{"formula": "V6IrGa", "sg": "Pm-3, No. 200", "xc": "r²SCAN-L", "DOS near E_F (about ±0.2 eV) [states/eV per atom]": 0.957}
{"formula": "Pt5Au", "sg": "P-62m, No. 189", "xc": "HSE06", "DOS near E_F (about ±0.2 eV) [states/eV per atom]": 1.216}
{"formula": "VCuGa2", "sg": "P4/mmm", "xc": "r²SCAN-L", "DOS near E_F (about ±0.2 eV) [states/eV per atom]": 0.328, "average v_F [10⁵ m/s]": 4.408}
{"formula": "CGe", "sg": "I2_12_12_1, No. 24", "xc": "PBEsol", "DOS near E_F (about ±0.2 eV) [states/eV per atom]": 0.050}
{"formula": "L21 NbCo2Al", "case": "+4.5% shear strain between [001] and [110]", "xc": "r2SCAN", "DOS near E_F (about ±0.2 eV) [states/eV per atom]": 0.215, "average v_F [10⁵ m/s]": 4.466, "degree of spin polarisation around E_F [%]": 99.93, "maximum spin magnetic moment on a single atom [μB]": 1.190, "E_strained − E_unstrained [meV/atom]": 11.14, "τ [GPa]": 6.072, "expt.": "unstrained NbCo2Al (Fm-3m): ordered moment 0.67 μB (for Co)"}
{"formula": "BaZn2AlSn", "sg": "I4mm, No. 107", "xc": "r2SCAN", "DOS near E_F (about ±0.2 eV) [states/eV per atom]": 0.330, "ħω_p (directional average) [eV]": 4.510, "unscreened plasma energy in the basal plane [eV]": 4.672, "intraband plasma energy for polarisation parallel to the c axis [eV]": 4.168, "direction-averaged ρλ [10⁻¹⁶ Ω m²]": 18.86, "ρλ figure of merit for basal-plane transport [10⁻¹⁶ Ω m²]": 18.54}
{"formula": "Mg2Sc2Ni", "sg": "I4/mmm", "case": "+2% biaxial strain in the (001) plane", "xc": "r2SCAN", "DOS near E_F (about ±0.2 eV) [states/eV per atom]": 0.504, "E_strained − E_unstrained [meV/atom]": 4.836, "average in-plane stress (tensile positive) [GPa]": 2.051}
{"formula": "CdTe", "sg": "P6_3/mmc, No. 194", "xc": "r2SCAN", "DOS near E_F (about ±0.2 eV) [states/eV per atom]": 0.210, "average v_F [10⁵ m/s]": 4.021}
{"formula": "ordered Ti1.5Zr1.5Au", "sg": "R32, No. 155", "xc": "WC", "DOS near E_F (about ±0.2 eV) [states/eV per atom]": 1.034}
{"formula": "ZnSbP", "sg": "I2_12_12_1, No. 24", "case": "on the lattice of ZnAsP", "xc": "AM05", "DOS near E_F (about ±0.2 eV) [states/eV per atom]": 0.012}
{"formula": "BaPt4Cd", "sg": "F-43m, No. 216", "case": "-2% biaxial strain in the (001) plane", "xc": "r2SCAN", "DOS near E_F (about ±0.2 eV) [states/eV per atom]": 0.696, "E_strained − E_unstrained [meV/atom]": 9.532, "average in-plane stress (tensile positive) [GPa]": -4.069}
{"formula": "VWIrCu", "sg": "Pmmm", "xc": "r2SCAN", "DOS near E_F (about ±0.2 eV) [states/eV per atom]": 0.564, "average v_F [10⁵ m/s]": 4.657, "ħω_p (directional average) [eV]": 5.608, "direction-averaged ρλ [10⁻¹⁶ Ω m²]": 9.265}
{"formula": "B2 NiMn", "sg": "Pm-3m", "xc": "mBEEF", "DOS near E_F (about ±0.2 eV) [states/eV per atom]": 0.439, "average v_F [10⁵ m/s]": 5.166, "degree of spin polarisation around E_F [%]": -31.31, "maximum spin magnetic moment on a single atom [μB]": 3.866}
{"formula": "ScTiAg2", "sg": "Pmma, No. 51", "case": "on the lattice of ScTiPt2", "xc": "PBEsol", "DOS near E_F (about ±0.2 eV) [states/eV per atom]": 0.970}
{"formula": "Ni8Sn", "sg": "I4/mmm, No. 139", "case": "+3% biaxial strain in the (001) plane", "xc": "HSE06", "remark": "doubtful: the cell isn't fully relaxed", "DOS near E_F (about ±0.2 eV) [states/eV per atom]": 0.301, "degree of spin polarisation around E_F [%]": -16.45, "maximum spin magnetic moment on a single atom [μB]": 0.858, "E_strained − E_unstrained [meV/atom]": 7.066, "average in-plane stress (tensile positive) [GPa]": 0.813}
{"formula": "BaTa2P2", "sg": "I4/mmm, No. 139", "case": "on the lattice of BaV2P2", "xc": "SOGGA11", "DOS near E_F (about ±0.2 eV) [states/eV per atom]": 0.387}